DFT results

At the SevenNet-l3i5 (machine-learned potential) level, Cu3NiTe4 (space group P-43m) (remark: without LO-TO splitting) shows a highest optical phonon frequency at Γ of 170 cm-1.
At the SevenNet-l3i5+D3(BJ) (machine-learned potential) level, 3R-CuInO<sub>2</sub> (uniaxially strained by -0.5% along [1-100]) (remark: without LO-TO splitting) shows a highest optical phonon frequency at Γ of 637 cm-1. In experiments on unstrained CuInO2 (3-layer polytype, R-3m), the highest zone-centre phonon is 678 cm⁻¹ (powder, Raman).
According to DFT (PBEsol), Au1 O2 Y1 (space group #194) (uniaxially strained by +1.5% along [11-20]) (remark: without LO-TO splitting) has a highest optical phonon frequency at Γ of 683 cm-1.
According to MACE-MPA-0 (machine-learned potential), Co1 Cu1 Mo1 Rh1 (space group #216) (remark: not the ground state; without LO-TO splitting) has a highest optical phonon frequency at Γ of 195 cm-1.